First-principles data

Q: What does GFN1-xTB (tight binding) give for GaAlP<sub>2</sub> (space group P-4m2) (-1% biaxial strain in the (001) plane)?
A: The ΔE vs. the undeformed cell is 1.450 meV per atom and the average in-plane normal stress (+ tensile, − compressive) is -1.079 GPa.

Task: estimate the CHGNet 0.3.0 (machine-learned potential) result for tetragonal CsO<sub>2</sub> (+2% biaxial strain in the (110) plane).
Answer: volume per atom 26.2 A^3/atom
Experimentally, unstrained CsO2 (I4/mmm) has a volume of 24.55 Å³/atom (diffraction).

Task: estimate the PET-OMAD-S (machine-learned potential) result for Cs<sub>3</sub>LiF<sub>4</sub> (space group Pm-3m).
Answer: volume per atom 23.8 A^3/atom

Task: estimate the DFT (LDA) result for AuCu3-type LaBi<sub>3</sub>.
Answer: volume per atom 29.3 A^3/atom

Task: estimate the DFT-PBEsol result for ScInAl<sub>2</sub>N<sub>4</sub> (space group R3m).
Answer: electron effective mass 0.56 m_e

Task: estimate the DFT-PBEsol result for KTaO<sub>3</sub> (space group Pm-3m) (at 5 GPa).
Answer: electron effective mass 0.38 m_e
When KTaO3 (perovskite, Pm-3m) at ambient pressure is measured, the electron mass is 0.8 m_e (density-of-states, Seebeck coefficient).

Task: estimate the DFT-PBEsol result for Ti3RuOs2 (space group P-3m1).
Answer: volume per atom 14.3 A^3/atom

Q: What does DFT-PBEsol give for Hf<sub>2</sub>CuAl (space group P4/mmm) (on the lattice of Ti2CuAl)?
A: The e-ph resistivity at 300 K (I ∥ ab) is 13.23 μΩ·cm, the c-axis ρ<sub>e</sub>-ph at 300 K is 26.55 μΩ·cm, the EPC constant λ is 0.310 and the conduction-electron mean free path at 300 K is 9.378 nm.

Q: What does DFT-PBEsol give for Pt2Si (space group I4/mmm)?
A: The ρ(300 K) is 4.2 μΩ·cm.
In the lab, Pt2Si (I4/mmm) shows a resistivity of 35.2 μΩ cm (film, 295 K, four-point probe).

Q: What does DFT-PBE give for CaAl2Si2-type BaMg2As2 (space group P-3m1) (remark: doubtful: the cell isn't fully relaxed)?
A: The volume per atom is 27.5 A^3/atom.

Task: estimate the HSE06@PBE result for B1 CsF (-2% biaxial strain in the (001) plane).
Answer: theoretical energy gap 7.45 eV
Measurements on unstrained CsF (Fm-3m) find a band gap of 9.9 eV.

Q: What does PET-OMAD-S (machine-learned potential) give for rock-salt InTe?
A: The volume per atom is 29.0 A^3/atom.
Experimentally, it has a volume of 29.22 Å³/atom (diffraction).

Task: estimate the DFT-PBEsol result for SrAlGeH (space group P3m1) (+2% biaxial strain in the (0001) plane, other dimensions held).
Answer: electron effective mass 0.22 m_e

Task: estimate the PET-OMat-S (machine-learned potential) result for beta-MgPd3 (space group Pm-3m).
Answer: volume per atom 15.6 A^3/atom

Q: What does HSE06@PBE give for InGaP<sub>2</sub> (space group P3m1) (+2.4% uniaxial strain along [0001])?
A: The theoretical direct gap E<sub>g</sub>,dir is 1.306 eV.
Measurements on unstrained Ga0.5In0.5P (alloy, F-43m) find a band gap of 1.9 eV (298 K, direct, random alloy (disordered Ga/In)).

Task: estimate the DFT (r2SCAN) result for GaAl<sub>2</sub>N<sub>3</sub> (space group I4/mmm) (-0.75% biaxial strain in the (100) plane).
Answer: electron effective mass 0.50 m_e

Task: estimate the DFT (LDA) result for ordered BaAl₀.₅Ga₀.₅SiH (space group Cm, #8).
Answer: volume per atom 19.6 A^3/atom

Q: What does DFT-PBEsol give for sphalerite ZnTe (at 2 GPa)?
A: The volume per atom is 26.9 A^3/atom.
When ZnTe (F-43m) at ambient pressure is measured, the volume is 28.08 Å³/atom (diffraction).

Task: estimate the hybrid DFT (HSE06) result for SrCd2As2 (space group P-3m1).
Answer: theoretical direct gap E<sub>g</sub>,dir 1.016 eV

Q: What does DFT-PBEsol give for hexagonal HfB<sub>2</sub> (at 10 GPa)?
A: The ρ × λ parallel to the c axis is 23.11 10⁻¹⁶ Ω m².

Q: What does DFT-PBE give for LiPt (space group P-6m2)?
A: The mean magnitude of the group velocity on the Fermi surface is 8.676 10⁵ m/s, the directionally averaged bare plasma frequency is 6.778 eV, the ab-plane unscreened plasma frequency is 7.964 eV, the Drude ħω_p (c-axis component) is 3.313 eV, the product of resistivity and electron mean free path, averaged over directions is 9.783 10⁻¹⁶ Ω m² and the basal-plane resistivity scaling figure of merit (ρ<sub>0λ</sub>) is 7.259 10⁻¹⁶ Ω m².

Task: estimate the DFT-PBEsol result for NbWAl<sub>6</sub> (space group Cmmm) (remark: without LO-TO splitting).
Answer: highest-frequency Γ mode without LO–TO splitting 400 cm-1

Task: estimate the DFT-PBEsol result for NaAlSi (space group P4/nmm) (at 2 GPa).
Answer: density of electronic states g(E) within roughly 0.2 eV on either side of the Fermi level 0.150 states/eV per atom, polycrystalline shear modulus in the Voigt-Reuss-Hill approximation 22.87 GPa, isotropic Young's modulus in the Voigt–Reuss–Hill (VRH) scheme 59.84 GPa, elastic stiffness c11 81.82 GPa, elastic stiffness c12 58.45 GPa and elastic stiffness c13 26.86 GPa

Q: What does DFT (LDA) give for Sc<sub>3</sub>BPb (space group Pm-3m)?
A: The E<sub>f</sub> is -0.58 eV atom⁻¹.